First-principles data

Crystal	Symmetry	System	expt.	Functional	Remark	Result
zinc-blende BP	-	-	volume 11.77 Å³/atom (diffraction)	PW91	-	mean atomic volume 12 A^3/atom
Mg2SSe	F-43m	-	-	PET-OMAD-S+D3(BJ) (machine-learned potential)	-	configurational energy (P-4m2 ordering taken as zero) 2.078 meV atom⁻¹
In2GaAlS6	P-6m2	-	-	SevenNet-0 (machine-learned potential)	-	mean atomic volume 22 A^3/atom
MgHgI4	P-4m2	+1.5% biaxial strain in the (001) plane, other dimensions held	-	HSE06@PBE	-	calculated smallest direct gap 2.668 eV
CoGe2Ni3Si2	Pm	+2.4% biaxial strain in the (001) plane, other dimensions held	-	GGA-PBEsol	-	average DOS within approximately ±0.2 eV of the Fermi level 0.305 states/eV per atom; energy relative to the unstrained structure 16.97 meV atom⁻¹; average in-plane normal stress (+ tensile, − compressive) 8.718 GPa
TiSi	Cmmm	-1.5% biaxial strain in the (001) plane	-	GGA-PBE	-	average DOS within approximately ±0.2 eV of the Fermi level 0.549 states/eV per atom; energy relative to the unstrained structure 4.202 meV atom⁻¹; average in-plane normal stress (+ tensile, − compressive) -2.938 GPa
GeSiO4	Ima2	at 3 GPa	-	GGA-PBE	-	average electron effective mass 0.53 m_0
PbS5Zn4	I-4m2	on the lattice of CdZn4S5	-	GGA-PBEsol	-	orientationally averaged effective hole mass (harmonic average) 0.372 m_0
WHfO4	Cmmm	+1.2% biaxial strain in the (001) plane	-	GGA-PBE	-	first-shell W bond distance (max.) 2.075 angstrom; lattice strain Δd/d_0 of the (001) planes -1.346 %
PdPtSi2	P21/m	-1% uniaxial strain along [010]	-	GGA-PBEsol	doubtful: the k-mesh, or the interpolation on it, may be too coarse	average DOS within approximately ±0.2 eV of the Fermi level 0.243 states/eV per atom
Cd5HgTe6	Cm	-	-	PET-MAD-S 1.6 (machine-learned potential)	-	mean atomic volume 35 A^3/atom
MoSe8Ta2W	Pmm2	+1.2% biaxial strain in the (010) plane	-	PBE+D3(BJ)	doubtful	average DOS within approximately ±0.4 eV of the Fermi level 0.467 states/eV per atom
diamond cubic Sn	-	-	volume 34.19 Å³/atom (diffraction)	r2SCAN+D3(BJ)	-	mean atomic volume 35 A^3/atom
NbO4Sc	P-4m2	at 5 GPa	-	GGA-PBE	-	change in cell volume -2.871 %
C2Mn6SnZn	P4/mmm	+2.4% uniaxial strain along [100]	-	GGA-PBEsol	-	mean atomic volume 11 A^3/atom
AsCa3F3	Pm-3m	-	-	PET-MAD-S 1.6 (machine-learned potential)	-	mean atomic volume 22 A^3/atom